- tetragonal strontium hafnate: DFT-PBE heat of formation -3.34 eV per atom [lab value: SrHfO3 (Pnma): formation enthalpy -1784 kJ/mol, or -3.697 eV/atom (298 K, Kubaschewski's thermochemical tables)]
- Al3Ba3SiGe2 [R32]: revPBE+D3(BJ) density of states within about 0.4 eV of the Fermi energy 0.522 states/eV per atom
- tin(IV) sulfide [Fd-3m], (001) surface plane, 5.2 Å film: revTPSS (remark: doubtful: it includes the strain energy of another functional's geometry) surface energy 0.33 J/m2
- Sn2CuZr [P4/nmm]: DFT-PBEsol heat of formation -0.40 eV per atom
- TiSSe [P3m1], ultrathin sheet, 1 layer: r2SCAN+D3(BJ) cleavage energy 0.42 J/m2
- NiCoGeSi [Pmc2_1]: DFT-r2SCAN average volume per atom 12.4 A^3/atom
- ordered Cd0.5Zn0.5Te0.25Se0.75 [R3m]: DFT-PBEsol heat of formation -0.53 eV per atom
- MnCdCl4 [P2/m], ultrathin sheet, 2 layers: DFT-HSE06 ionization potential (IP) 7.91 eV
- α-SnO [P4/nmm], sheet, 2 layers: revPBE+D3(BJ) E_vac − E_CBM 3.37 eV [lab value: SnO (P4/nmm): electron affinity 3.8 eV (printed film about 4 nm thick, UPS)]
- Al3Tl3Se5Te [Cm], Ge_Al center (site 3 of 3), 1 in 9: PBE+D3(BJ) lattice parameter a 20.12 Å, b lattice parameter 3.961 Å, lattice constant c 9.540 Å, average distance from the dopant site to its 4 nearest neighbors 2.710 Å, volume change per atom 0.266 %
- Cd6SeS5 [P31m]: Stillinger-Weber (force field) modulus of rigidity (Hill average) 39.73 GPa, Hill Young's modulus E_H 97.56 GPa, Γ-point frequency of the computational cell's topmost phonon branch 377.9 cm⁻¹, mixing enthalpy with respect to P63mc CdSe and P63mc CdS 2.066 meV atom⁻¹, Hill-averaged Poisson ratio 0.228, longitudinal sound velocity v_l (polycrystalline) 4.748 km/s
- GaIn2PAs2 [P-4m2]: DFT-PBEsol lattice parameter a 4.145 Å, lattice constant c 17.70 Å
- InZr2C MAX phase [P6_3/mmc], (11-20) surface plane, 5.0 Å film: r2SCAN+rVV10 (remark: doubtful: it includes the strain energy of another functional's geometry) surface energy 2.26 J/m2
- Ag5PS4ICl [Pm]: DFT-PBE theoretical density 5.073 g/cc, mean distance to the closest neighbouring atom 2.375 Å, average distance between Cl and its 3 nearest neighbours 2.653 Å, average distance between I and its 3 nearest neighbours 2.862 Å
- In [Fm-3m], (111) surface, 10.7 Å film: r2SCAN+D4 surface energy 0.41 J/m2 [lab value: In (I4/mmm): mean surface energy 0.63 J/m² (generally measured just below melting point)]
- TiHf2Se6 [C2/m], In_Hf center, 16.7% In: PBE+D3(BJ) lattice parameter a 13.55 Å, b lattice parameter 3.655 Å, lattice constant c 8.716 Å, average distance from the dopant site to its 6 nearest neighbors 2.741 Å, volume change per atom 0.471 %